At the DD-PBE0 level, CsYS2 in R-3m, No. 166 shows a theoretical E_g (direct) of 4.205 eV.
According to DFT (LDA), PdSO4 in C2/c, No. 15 (remark: doubtful: it includes the strain energy of another functional's geometry) has a ΔH_f of -1.26 eV/atom.
At the DFT-PBEsol level, YAlO3 in R-3c shows a ρ_calc of 5.417 g/cm³, a nearest-neighbor distance averaged over all atoms of 1.956 Å, a lattice parameter a of 5.257 Å, a unit-cell parameter c of 12.60 Å and an average Y-site bond length (12 nearest neighbors) of 2.625 Å. Experimentally, YAlO3 (Pnma) has a density of 5.37 g/cm³ (298 K, Ce-activated).
According to LDA (VWN), Co2TiAl in P4/mmm, No. 123 has a N(E) within ~0.2 eV of E_F of 0.884 states/eV per atom, a mean carrier speed at the Fermi energy of 2.546 10⁵ m/s and a maximum site-projected spin moment of 0.000 μ_B. As measured, Co2TiAl (Fm-3m) has an ordered moment of 0.35 μB (for Co).
According to DFT-r2SCAN, CsNa2TlCl4 in P2/m has an average Na-site bond length (6 nearest neighbors) of 2.888 Å.
According to DFT-r2SCAN, Ca4PCl5 in C2/m, No. 12 (+1% uniaxial strain along [100]) has an average volume per atom of 27.7 Å³/atom.
At the r2SCAN+rVV10 level, NbMoS3Se in P3m1, No. 156 (+1.5% uniaxial strain along [11-20]) shows a N(E) within ~0.2 eV of E_F of 0.486 states/eV per atom, a strain energy per atom of 2.234 meV/atom and a σ (uniaxial, tension positive) of 2.425 GPa.
At the DFT-r2SCAN level, AgAcPH in P4/nmm, No. 129 shows a ΔH_f of -0.85 eV/atom.
At the r2SCAN+SOC level, Ag10InSn in C2/m, No. 12 (-3% biaxial strain in the (001) plane) (remark: doubtful) shows a N(E) within ~0.4 eV of E_F of 0.297 states/eV per atom.
At the DFT-r2SCAN level, LaYMo2N6 in Pm, No. 6 (+2.4% uniaxial strain along [001]) shows a longest Y–X distance (X = first-shell neighbor) of 2.446 Å and an average transverse strain of -0.706 %.
At the DFT-PBEsol level, delafossite AgInO2 in R-3m (-3% uniaxial strain along [11-20]) shows an average volume per atom of 14.4 Å³/atom. Measurements on unstrained AgInO2 (R-3m) find a volume of 14.63 Å³/atom (diffraction).
At the DFT-r2SCAN level, NiAuIn2 in P-3m1, No. 164 shows a ΔH_f of -0.22 eV/atom.
According to DFT (LDA), TaGe in Cmcm (on the lattice of HfGe) has a theoretical energy band gap of 0.00 eV.
At the AM05+U level, Ba4Pt in P2/m, No. 10 shows a N(E) within ~0.2 eV of E_F of 0.795 states/eV per atom.
At the vdW-DF3-opt1 level, SnS3 in P4/mmm shows an average volume per atom of 20.4 Å³/atom.
According to DFT-HSE06, K2NiF4-type Rb2MgF4 (+3% uniaxial strain along [100], other dimensions held) has a lowest zone-centre optic mode frequency (negative when imaginary) of 76.33 cm^-1.
At the DFT-r2SCAN level, ZrTiCo2Cu2In2 in P-4m2, No. 115 (+0.8% biaxial strain in the (110) plane) (remark: without LO-TO splitting) shows a highest phonon wavenumber at q = 0 (without LO–TO splitting) of 240 cm^-1.
At the DFT-PBEsol level, SrAu2Al3 in P6/mmm, No. 191 shows a N(E) within ~0.2 eV of E_F of 0.331 states/eV per atom, a Voigt–Reuss–Hill shear modulus of 46.67 GPa, an E_Hill of 119.2 GPa, an elastic stiffness coefficient c11 of 133.4 GPa, an elastic stiffness coefficient c12 of 48.82 GPa and an elastic stiffness coefficient c13 of 66.04 GPa.
According to DFT-r2SCAN, Na2Cu2SnTe4 in C2/m has a lowest zone-centre optic mode frequency (negative when imaginary) of 32.91 cm^-1.
At the PET-MAD-S 1.6 (machine-learned potential) level, Na2InI3 in Immm shows a bulk elastic modulus of 17 GPa.
At the PET-OMAD-S+D3(BJ) (machine-learned potential) level, In3AlAsSb3 in Cm, No. 8 shows an aggregate shear-wave velocity V_S of 1.964 km/s and an elastic-constant Debye temperature T_D of 209.7 K.
At the DFT-r2SCAN level, Zr2Cd in I4/mmm, No. 139 shows a basal-plane ρλ of 11.22 10⁻¹⁶ Ω m² and a ρλ product along [001] of 17.55 10⁻¹⁶ Ω m².
According to DFT-r2SCAN, HfRhNiCu in Pmmm has a lattice parameter a of 3.596 Å, a lattice parameter b of 3.886 Å, a unit-cell parameter c of 3.952 Å, a ρ_calc of 12.14 g/cm³ and a nearest-neighbor distance averaged over all atoms of 2.647 Å.
At the DFT-r2SCAN level, Al3InSe4 in Pm-3m (-0.8% uniaxial strain along [110]) shows a strain energy per atom of 0.268 meV/atom and a σ (uniaxial, tension positive) of -0.482 GPa.